* Sc2InAlN4 (R-3m): PET-OMAD-S (machine-learned potential) Hill shear modulus 116.0 GPa, VRH-averaged elastic modulus E 292.6 GPa, elastic constant C11 384.6 GPa, elastic constant C12 125.9 GPa, elastic constant C13 102.3 GPa, elastic constant C33 409.4 GPa
* rhombohedral indium gallium nitride (In4Ga3N7) (R3m): PET-OMAD-S (machine-learned potential) Hill shear modulus 63.81 GPa, VRH-averaged elastic modulus E 167.1 GPa, elastic constant C11 241.2 GPa, elastic constant C12 97.97 GPa, elastic constant C13 84.82 GPa, elastic constant C33 297.7 GPa
* orthorhombic barium strontium beryllium arsenide (BaSrBeAs2) (Cmc2_1): PET-OMAD-S (machine-learned potential) Hill shear modulus 27.01 GPa, VRH-averaged elastic modulus E 65.70 GPa, Hill-averaged Poisson ratio 0.216, longitudinal wave velocity of the polycrystalline aggregate 4.053 km s⁻¹, isotropic aggregate VS 2.439 km s⁻¹, ΘD (elastic) 264.2 K
* orthorhombic strontium indium copper sulfide (SrInCuS3) (Cmcm): DFT (r2SCAN) Hill shear modulus 19.98 GPa, VRH-averaged elastic modulus E 53.96 GPa, Hill-averaged Poisson ratio 0.350, longitudinal wave velocity of the polycrystalline aggregate 4.245 km s⁻¹, isotropic aggregate VS 2.039 km s⁻¹
* rhombohedral tin germanide (Sn3Ge2) (R3m): PET-OMAD-S (machine-learned potential) Hill shear modulus 21.48 GPa, VRH-averaged elastic modulus E 55.73 GPa, elastic constant C11 77.93 GPa, elastic constant C12 30.50 GPa, elastic constant C13 27.50 GPa, elastic constant C33 86.06 GPa
* rhombohedral lanthanum platinum nickel silicide (LaPtNiSi) (R3m): PET-OMat-S (machine-learned potential) Hill shear modulus 26.72 GPa, VRH-averaged elastic modulus E 73.95 GPa, elastic constant C11 167.8 GPa, elastic constant C12 85.50 GPa, elastic constant C13 75.48 GPa, elastic constant C33 147.8 GPa
* cubic strontium zirconium lead oxide (Sr4Zr3PbO12) (Im-3m): DFT (PBEsol) Hill shear modulus 84.03 GPa, VRH-averaged elastic modulus E 213.6 GPa, elastic constant C11 311.6 GPa, elastic constant C12 77.21 GPa, elastic constant C44 67.09 GPa
* tetragonal TaZnGaAl intermetallic (I-4m2): MACE-MPA-0 (machine-learned potential) Hill shear modulus 88.86 GPa, VRH-averaged elastic modulus E 220.9 GPa, elastic constant C11 227.5 GPa, elastic constant C12 143.1 GPa, elastic constant C13 73.36 GPa, elastic constant C33 257.9 GPa
* RbYLuF7 (Amm2): DFT (PBEsol) Hill shear modulus 25.92 GPa, VRH-averaged elastic modulus E 68.27 GPa, Hill-averaged Poisson ratio 0.317, longitudinal wave velocity of the polycrystalline aggregate 4.485 km s⁻¹, isotropic aggregate VS 2.322 km s⁻¹
* monoclinic C3BrN (P2_1/m): PET-MAD-S 1.6+D3(BJ) (machine-learned potential) Hill shear modulus 5.57 GPa, VRH-averaged elastic modulus E 14.53 GPa, Hill-averaged Poisson ratio 0.305
* In2AlGaP2Sb2 (Cm): PET-OMAD-S (machine-learned potential) Hill shear modulus 26.89 GPa, VRH-averaged elastic modulus E 69.61 GPa, max. Γ phonon freq. (computed cell) 370.2 cm-1, ΔE_mix vs. Cm InAlPSb and Cm InGaPSb -6.333 meV atom⁻¹, Hill-averaged Poisson ratio 0.294, Vickers hardness predicted by an empirical model 4.060 GPa
* orthorhombic SiO2 (Pna2_1): DFT (r2SCAN) Hill shear modulus 36.32 GPa, VRH-averaged elastic modulus E 65.74 GPa, Hill-averaged Poisson ratio -0.095, longitudinal wave velocity of the polycrystalline aggregate 5.454 km s⁻¹, isotropic aggregate VS 4.021 km s⁻¹; vs lab value: SiO2 (P3221): Young's modulus 95.6 GPa (single crystal, Hill average of measured single-crystal constants); SiO2 (amorphous): longitudinal speed of sound 5900 m/s (silica glass); SiO2 (amorphous, fused quartz): shear modulus 31.2 GPa (298 K), transverse speed of sound 3.72 km/s (ultrasonic); SiO2 (amorphous, fused silica): Poisson's ratio 0.165 (298 K)
* orthorhombic Sc6Ni2PdZn3 intermetallic (Cmmm): MACE-MPA-0 (machine-learned potential) Hill shear modulus 41.79 GPa, VRH-averaged elastic modulus E 106.5 GPa, max. Γ phonon freq. (computed cell) 200.3 cm-1, ΔE_mix vs. P4/mmm Sc2PdZn and P4/mmm Sc2NiZn 5.381 meV atom⁻¹, Hill-averaged Poisson ratio 0.275, longitudinal wave velocity of the polycrystalline aggregate 4.987 km s⁻¹
* cubic rubidium sodium magnesium fluoride (Rb2NaMgF6) (Fm-3m): hybrid DFT (HSE06) Hill shear modulus 13.13 GPa, VRH-averaged elastic modulus E 35.40 GPa, elastic constant C11 57.78 GPa, elastic constant C12 29.47 GPa, elastic constant C44 12.48 GPa, Hill-averaged Poisson ratio 0.348
* cubic rubidium lithium aluminum chloride (Rb2LiAlCl6) (Fm-3m): MACE-MPA-0 (machine-learned potential) Hill shear modulus 11.94 GPa, VRH-averaged elastic modulus E 30.87 GPa, elastic constant C11 34.85 GPa, elastic constant C12 19.77 GPa, elastic constant C44 16.26 GPa, Hill-averaged Poisson ratio 0.292
* CdSb2PbO6 (R3): SevenNet-l3i5 (machine-learned potential) Hill shear modulus 9.23 GPa, VRH-averaged elastic modulus E 25.38 GPa, elastic constant C11 89.50 GPa, elastic constant C12 55.91 GPa, elastic constant C13 7.48 GPa, elastic constant C33 37.33 GPa